Computed values

crystal, space group, functional, remark, bulk elastic modulus [GPa], measured
Ca6SeSTe4, C2/m, PET-MAD-S 1.6 (machine-learned potential), -, 44, -
LaScGa4, P6/mmm, SevenNet-0 (machine-learned potential), -, 69, -
Ag2GaAlSe4, I-4, PET-OMat-S+D3(BJ) (machine-learned potential), -, 58, -
ZrS2, Fd-3m, PET-OMAD-S (machine-learned potential), -, 43, "ZrS2 (P-3m1): bulk modulus = 32.7 GPa (powder, synchrotron XRD without pressure medium)"
Sn2HfGeN4, "Cm, monoclinic", DFT (PBEsol), -, 94, -
ordered Sn0.8Ge0.1Si0.1, "I-4, tetragonal", DFT (PBEsol), -, 47, -
Sn4GeSe6, C2/m, MACE-MPA-0 (machine-learned potential), -, 35, -
Mg2HgCd3S3Te3, "P31m, trigonal", SevenNet-l3i5 (machine-learned potential), -, 41, -
Mo6GeSi2, "P-62m, hexagonal", DFT (PBEsol), -, 250, -
Rb2Mg2AsBi, "P4mm, tetragonal", DFT (PBEsol), -, 22, -
IrNi5, "Cmmm, orthorhombic", DFT (PBEsol), -, 242, -
ordered Ba0.5Sr0.5Pd2Sn2, "P-1, triclinic", PET-OMAD-S (machine-learned potential), -, 62, -
LiPd2Au9, "P-3m1, trigonal", PET-OMat-S (machine-learned potential), -, 127, -
Ta5Mo, "P-3m1, trigonal", DFT (PBEsol), -, 217, -
AlSnCu, Ima2, WC, -, 91, -
Li3ScBi2, "P-3m1, trigonal", PET-OMat-S (machine-learned potential), -, 38, -
ZnPb2SnTe4, P2/m, DFT (PBEsol), -, 48, -
CrPt5, "P-62m, hexagonal", DFT (PBEsol), not the ground state, 260, -
MoAg2, "R-3m, rhombohedral", DFT (PBEsol), -, 167, -
Sc2YN3, "Immm, orthorhombic", PET-OMAD-S (machine-learned potential), -, 188, -
Hf3S4Te2, "P3m1, trigonal", HSE06+D3(BJ), -, 41, -
Sc2TeS2, "Cc, monoclinic", PET-OMAD-S (machine-learned potential), -, 53, -
Sr2OsGa, R3m, DFT (PBEsol), -, 28, -
LiZn2GaSe4, "I-42m, tetragonal", SevenNet-l3i5 (machine-learned potential), -, 44, -